Calculated properties

Cs₂LiGaH₄F₂ [C2/m, #12], uniaxially strained by +2% along [001] by DFT-LDA → average electron effective mass 0.55 m₀
cubic barium titanate [Pm3̄m, #221] by vdW-DF-C09 → mean atomic volume 12.6 Å^3/atom [experiment: volume 12.87 Å³/atom (diffraction)]
AgLi2CuS2 [P-6m2], at 8 GPa by MACE-MPA-0 (machine-learned potential) → mean atomic volume 14.3 Å^3/atom
ordered Mg₀.₅Zn₀.₅O [Pm, #6], [001], [010] shear strain component = +0.75% by GLLB-SC → calculated minimum direct band gap 3.818 eV [experiment: Mg0.5Zn0.5O (alloy, P63mc): band gap 4.5 eV (film)]
SnZnSe₂, freestanding sheet by HSE06@PBE (remark: doubtful) → E_vac − E_VBM 5.72 eV
MoZr₂TiSi₈ [Amm2, #38], [100], [001] shear strain component = +2.4% by DFT (r2SCAN) → electronic density of states near the Fermi level (within about 0.4 eV) 0.415 states/eV per atom, energy difference ΔE with respect to the unstrained lattice 2.694 meV atom⁻¹, shear stress component 2.351 GPa
cobalt [Fm3̄m, #225] by DFT-LDA → net magnetic moment μ 1.57 μB per atom [experiment: saturation moment per atom 1.7 μB (close-packed cubic)]
delta′-niobium nitride, (101̄0) plane strained biaxially by -1% by DFT (PBEsol) → electronic density of states near the Fermi level (within about 0.2 eV) 0.201 states/eV per atom, ⟨v_F⟩ 4.959 10⁵ m/s, energy difference ΔE with respect to the unstrained lattice 4.891 meV atom⁻¹, average of the two in-plane principal stresses (tension taken as positive) -7.305 GPa
CuZnGe₂O₆ [R3, #146], in the unit cell of CuZnSn₂O₆ by DFT (PBE) → calculated bandgap 0.00 eV
GaAlPSb [Pmm2] by DFT (PBE) → a-axis lattice constant 4.137 Å, b-axis length 4.143 Å, cell parameter along the c axis 5.879 Å, calculated density 4.110 g/cm^3, mean nearest-neighbour (NN) spacing 2.491 Å
CdZnNbVO7 [P1] by DFT (PBEsol) → calculated bandgap 2.81 eV
ordered ZnSe₀.₅Te₀.₅ [P4̄m2, #115] by GW (G0W0 from PBE) → calculated bandgap 1.81 eV [experiment: ZnSe0.5Te0.5 (alloy, F-43m): band gap 2.3 eV]
HfSSe, freestanding sheet, +2.25% equibiaxial in-plane strain by DFT (PBE) (remark: doubtful) → CBM depth below vacuum 4.87 eV
Lu₃GaN₄ [Pm3̄m, #221] by MACE-MPA-0 (machine-learned potential) → VRH shear modulus G 126.2 GPa, Hill-averaged Young's modulus 310.4 GPa, C11 370.8 GPa, C12 102.1 GPa, C44 121.0 GPa
RbHgBr3 [Pm-3m] by DFT (PBE) → isotropic Poisson ratio (VRH) 0.347, longitudinal sound speed in the polycrystalline material 2.660 km s⁻¹, transverse acoustic velocity v_T in polycrystalline form 1.289 km s⁻¹, θ_D from elastic constants 130.5 K
MnFeCo₂ [P2/m, #10] by DFT-LDA → electronic density of states near the Fermi level (within about 0.2 eV) 1.027 states/eV per atom, ⟨v_F⟩ 2.662 10⁵ m/s, DOS spin polarization near E_F -4.07 %, largest on-site spin moment 2.650 μB
Ni [Fm-3m], spins ferromagnetic by AM05 → net magnetic moment μ 0.66 μB per atom [experiment: Ni (fcc, Fm-3m): saturation moment per atom 0.61 μB (0 K)]
KCo₂Nb₃O₁₀ [P4/mmm, #123] by PBE+U → mean atomic volume 14.7 Å^3/atom
ordered Cd₀.₅Hg₀.₅S [P3m1, #156] by PET-OMAD-S (machine-learned potential) → lowest ω_opt(Γ) (< 0 if imaginary) 28.79 1/cm
CoPt₂NiSi₄ [Pm, #6] by MS2 (remark: doubtful: it includes the strain energy of another functional's geometry) → ΔE_f -0.48 eV/atom
double perovskite Ba2FeMoO6 [Fm-3m], at 3 GPa by DFT (PBE) → electronic density of states near the Fermi level (within about 0.2 eV) 0.207 states/eV per atom, DOS spin polarization near E_F -100 %, largest on-site spin moment 3.708 μB [experiment: Ba2FeMoO6 (Fm-3m): ordered moment 4.1 μB (for Fe, give or take 0.1, at 10 K, by neutron diffraction, on a powder)]
Cu₂CdSnTe₂S₂ [Fmm2, #42], (001) biaxial strain, ε_∥ = +3%, ε_⊥ = 0 by AM05 → energy difference ΔE with respect to the unstrained lattice 16.91 meV atom⁻¹, average of the two in-plane principal stresses (tension taken as positive) 3.354 GPa
Eu2PrZn2Al10 [Imm2] by PBE+U → ΔE_f -0.32 eV/atom
cubic spinel germanium nitride by PET-OMat-S (machine-learned potential) → mean atomic volume 10.2 Å^3/atom
ordered Cd₀.₇₅Zn₀.₂₅Te [Cmmm, #65] by WC (remark: doubtful: it includes the strain energy of another functional's geometry) → ΔE_f -0.20 eV/atom
Cu₆SeS₅ [Cm, #8], (010) plane strained biaxially by -1.6% by DFT (PBEsol) → electronic density of states near the Fermi level (within about 0.4 eV) 0.361 states/eV per atom, energy difference ΔE with respect to the unstrained lattice 4.426 meV atom⁻¹
ordered Ga₀.₅Al₀.₅P [P3m1, #156], in the unit cell of GaAlAs₂ by DFT (PBE) → C33 114.6 GPa, C44 36.80 GPa, isotropic Poisson ratio (VRH) 0.129, longitudinal sound speed in the polycrystalline material 5.990 km s⁻¹, transverse acoustic velocity v_T in polycrystalline form 3.909 km s⁻¹, θ_D from elastic constants 444.3 K
Na₂Pt [P6₃/mmc, #194], (101̄0) plane strained biaxially by +1.5% by LAK → energy difference ΔE with respect to the unstrained lattice 0.968 meV atom⁻¹, average of the two in-plane principal stresses (tension taken as positive) 0.979 GPa
BN [P63/mmc] by GFN1-xTB (tight binding) → lowest ω_opt(Γ) (< 0 if imaginary) 18.71 1/cm
Sc4In2SbAs [P4/mmm] by revPBE → ΔE_f -0.56 eV/atom
beta-quartz silica, (0001) plane strained biaxially by +1% by GLLB-SC → calculated minimum direct band gap 9.749 eV [experiment: unstrained SiO2 (P42/mnm): optical gap 8.75 eV (single crystal, 290 K, optical absorption threshold)]
W₂Mo₂S₅Se₃ [Cm, #8] by HSE06@PBE → calculated minimum direct band gap 1.843 eV